Calculated properties

We ran HSE06 hybrid DFT on Ag4NiF6 (P4/mnc, #128) and found that its calculated band gap Eg is 2.6 eV.
When Sr2ScO3I (P4/nmm) is calculated with HSE06 hybrid DFT, the calculated band gap Eg is 5.0 eV.
When Sr6As2PSe (P2_1/c, #14) is calculated with r2SCAN+rVV10, the calculated band gap Eg is 0.0 eV.
We ran r2SCAN+rVV10 on C7H3N2O6Rb (C2/c, #15) and found that its calculated band gap Eg is 2.0 eV.
When M-YTaO4 is calculated with GW (G0W0@r2SCAN), the calculated band gap Eg is 6.4 eV. Experimentally, it has a band gap of 5.0 eV (transmittance).
When Zr4Se5S (C2/m) is calculated with HSE06 hybrid DFT, the calculated band gap Eg is 0.0 eV.
When Mg2FeH6 (Fm-3m, #225) is calculated with HSE06 hybrid DFT, the calculated band gap Eg is 4.2 eV.
We ran HSE06 hybrid DFT on V6F13 (P-1, #2) and found that its calculated band gap Eg is 0.4 eV.
When CaB2O4 (P6_3, #173) is calculated with HSE06 hybrid DFT, the calculated band gap Eg is 7.8 eV.
When K2NaInI4 (P2/m, #10) is calculated with HSE06 hybrid DFT, the calculated band gap Eg is 3.4 eV.
When Ti6AlGe (P-6m2, #187) is calculated with r2SCAN meta-GGA, the calculated band gap Eg is 0.0 eV.
When CsKGeF6 (P312) is calculated with HSE06 hybrid DFT, the calculated band gap Eg is 8.2 eV.
We ran GW (G0W0@HSE06) on Ba3V2O7 (I4/mmm, #139) and found that its calculated band gap Eg is 2.4 eV.
We ran HSE06 hybrid DFT on LiNbI6 (C2/m) and found that its calculated band gap Eg is 1.0 eV.
We ran r2SCAN+rVV10 on C10H12INO6S (P1) and found that its calculated band gap Eg is 3.8 eV.
We ran HSE06 hybrid DFT on SrGa2Se4 (I422, #97) and found that its calculated band gap Eg is 2.8 eV.
When KCdSb (Pnma, #62) is calculated with r2SCAN+rVV10, the calculated band gap Eg is 0.5 eV.
When Mg2Ni3Ga (R-3m, #166) is calculated with r2SCAN meta-GGA, the calculated band gap Eg is 0.0 eV.
When TlEuMo2O8 (P4/nnc, #126) is calculated with r2SCAN meta-GGA, the calculated band gap Eg is 0.5 eV.
We ran HSE06 hybrid DFT on LuAlO3 (Cmcm, #63) and found that its calculated band gap Eg is 5.3 eV.
When C14H18BrF2NO3 (P21) is calculated with r2SCAN+rVV10, the calculated band gap Eg is 4.5 eV.
When La2NiGeO6 (C2/m, #12) is calculated with HSE06 hybrid DFT, the calculated band gap Eg is 4.8 eV.
When Sr2MgTeO6 (C2/m, #12) is calculated with HSE06 hybrid DFT, the calculated band gap Eg is 4.6 eV.
When Rb2TlFeF6 (P2_1/c, #14) is calculated with HSE06 hybrid DFT, the calculated band gap Eg is 4.0 eV.